OFR2 predicts that Zr4ZnGa in I422 has a theoretical band gap of 0.00 eV.

PBEsol predicts that CuSSeY in Cmm2 has a theoretical band gap of 0.79 eV.

When unstrained Cu2S3Si (Cc) is measured, the band gap is 2.56 eV (powder). B3LYP predicts that Cu2S3Si in Cmc21 (ε = +2% along [100], all other strain components zero) has a theoretical band gap of 2.70 eV.

r2SCAN gives ordered Cs0.25Rb0.5Na0.25F in Imm2 a theoretical band gap of 5.75 eV.